Compound & Symmetry & Case & Theory & Remark & Result & experiment \\
\hline
MnP-type nickel monosilicide & Pnma, no. 62 & (001) face, 8.4 Å thick & r2SCAN & - & work function 4.50 eV & NiSi (Pnma): work function 4.84 eV \\
triclinic Ir$_2$FeMnLaAs$_{12}$ & P-1, no. 2 & - & PET-OMat-S (machine-learned potential) & - & shear modulus (Hill average) 94.55 GPa; Young's modulus (Hill average) 224.9 GPa; highest zone-centre vibration of the computed cell 331.9 cm⁻¹; energy of mixing from LaMn2Ir2As12 and LaFe2Ir2As12 in the C2/m structure -1.178 meV/atom & - \\
orthorhombic Hf$_2$AgLaO$_6$ & Pmn2$_1$, no. 31 & N on the O site (NO) (site 3 of 4), 1 of 24 replaced & PBE & - & net spin moment of the cell 1 μB; largest spin moment on one atom 0.372 μB & - \\
tetragonal AgCeSb$_2$ & P4/nmm, no. 129 & (100) face, 4.4 Å thick & r2SCAN & - & magnetic moment 0.26 μB/atom & - \\
C54 titanium disilicide & - & (010) face, 12.3 Å thick & PBEsol & - & work function 4.64 eV & TiSi2 (Fddd): work function 3.95 eV \\
hexagonal MoZrN$_2$ & P-6m2, no. 187 & neutral Mo-on-Zr antisite defect (MoZr), 36-atom host supercell & PBE & - & density of states within about 0.4 eV of the Fermi level 0.342 states/eV per atom & - \\
trigonal SnMnBa$_2$O$_6$ & P-3m1, no. 164 & - & PBE & - & magnetic moment 0.30 μB/atom & - \\
tetragonal SnCe$_2$SiO$_8$ & I-4m2, no. 119 & - & PBE & - & density 5.374 g/cm³; mean distance to the nearest neighbour 1.891 Å; lattice constant a 7.176 Å; lattice constant c 6.661 Å; mean distance from Si to its 4 nearest neighbours 1.663 Å; mean distance from Sn to its 4 nearest neighbours 1.951 Å & - \\
Ga2 S2 Se1 Te1 Tl2 & Pma2 & - & HSE06 & doubtful: it includes the strain energy of another functional's geometry & energy of mixing from Tl2Ga2SeTe3 and Tl2Ga2SeS3 in the Pma2 structure 13.07 meV/atom & - \\
B27 titanium monosilicide & - & neutral Si vacancy (VSi), 32-atom host supercell & PBEsol & - & density of states within about 0.4 eV of the Fermi level 0.553 states/eV per atom & - \\
trigonal ordered Sn$_{0.25}$Ge$_{0.375}$Si$_{0.375}$ & P3m1, no. 156 & - & PET-OMat-S (machine-learned potential) & - & elastic constant C44 31.21 GPa; Poisson's ratio (Hill average) 0.241; Vickers hardness (empirical estimate) 5.449 GPa & - \\
monoclinic ordered NiGe$_{0.5}$Si$_{0.5}$ & P2$_1$/m, no. 11 & (001) face, 5.7 Å thick & PBEsol & - & surface energy 1.59 J/m2 & - \\
orthorhombic rubidium aluminate & Pna2$_1$, no. 33 & (010) face, 4.0 Å thick & PBE+D3(BJ) & - & ionization potential 4.05 eV & - \\
molybdenite (molybdenum(IV) sulfide) & P6$_3$/mmc, no. 194 & neutral Mo interstitial (Mo$_\text{i}$), 24-atom host supercell & PBE+D3(BJ) & doubtful & net spin moment of the cell 0.215 μB; largest spin moment on one atom 0.076 μB & - \\
rhombohedral Be$_4$CdS$_3$Se$_2$ & R3m, no. 160 & (11-20) face, 3.6 Å thick & PBEsol & - & surface energy 0.35 J/m2 & - \\
monoclinic ordered Hf$_{0.5}$Zr$_{0.5}$O$_2$ & C2/m, no. 12 & 2D slab, 2-layer & GLLB-SC & - & electron effective mass 1.64 m_e & - \\
monoclinic WTa & P2/m, no. 10 & vanadium on the Ta site (next to 2 Ta and 6 W), 1 of 16 replaced & PBEsol & - & density of states within about 0.4 eV of the Fermi level 0.742 states/eV per atom & - \\
B20 cobalt monogermanide & - & (001) face, 4.6 Å thick & PBEsol & - & work function 4.63 eV & - \\
YPO4 & - & (100) film, about 10 Å thick, with Se for the outermost O & LDA & - & theoretical band gap 1.73 eV & - \\
rhombohedral NiRu & R-3m, no. 166 & Pd on the Ni site (PdNi), 1 of 16 replaced & SevenNet-0 (machine-learned potential) & - & substitution energy 0.32 eV & - \\
W2Se3S & Cm & sheet, 2 layers & r²SCAN+D3(BJ) & - & theoretical band gap 1.47 eV & - \\
hexagonal AuScSi & P-6m2, no. 187 & Ti on the Sc site (TiSc) (site 1 of 2), 12.5% Ti substitution & PBEsol & - & density of states within about 0.4 eV of the Fermi level 0.375 states/eV per atom & - \\
Sb2Te3 & R-3m & sheet, 2 layers & PBE+D3(BJ) & - & cleavage energy 0.49 J/m2 & - \\
tetragonal WNbO$_4$ & P-42$_1$m, no. 113 & (100) face, 9.9 Å thick & r2SCAN & - & ionization potential 5.21 eV & - \\
trigonal Ni$_2$Pd & P-3m1, no. 164 & - & MACE-MPA-0 (machine-learned potential) & - & bulk modulus 189 GPa & - \\
ZnO & F-43m & - & PBEsol & - & volume 11.8 Å³/atom & ZnO (P63mc): volume 11.90 Å³/atom (293 K, diffraction) \\
hexagonal boron nitride & P-6m2, no. 187 & - & SevenNet-0 (machine-learned potential) & doubtful: it includes the strain energy of another functional's geometry & formation energy -1.33 eV/atom & BN (phase not stated): formation enthalpy -250.5 kJ/mol (298 K) \\
rhombohedral Sn$_2$SbCl & R-3m, no. 166 & Br on the Cl site (BrCl), 1 of 7 replaced & PBE & - & lattice constant a 4.472 Å; lattice constant c 21.58 Å; mean distance from the doped site to its 6 nearest neighbours 3.263 Å; change in volume per atom 0.879 % & - \\
MgCu2ZrC2 & P4/mmm & N substituting for C, 12.5% N & PBE & - & density of states within about 0.4 eV of the Fermi level 0.458 states/eV per atom & - \\
rhombohedral Ga$_2$AlInO$_6$ & R3, no. 146 & - & PBEsol+D3(BJ) & doubtful & hole mass (harmonic mean over directions) 1.601 m_e & - \\
rhombohedral V$_4$NbHf & R-3m, no. 166 & - & PW91 & doubtful & density of states within about 0.4 eV of the Fermi level 1.478 states/eV per atom & - \\
monoclinic ZrHfAs$_2$Br$_2$ & P2/m, no. 10 & 2D slab, 2-layer & PBE+D3(BJ) & - & mean distance to the nearest neighbour 2.674 Å; height between the outermost atoms 9.850 Å; mean spacing of the layers 6.277 Å & - \\